According to LDA, InI in Cmcm (at 4 GPa) has a mean atomic volume of 29.3 A^3/atom. In the lab, InI (Cmcm) at ambient pressure shows a volume of 37.35 Å³/atom (diffraction).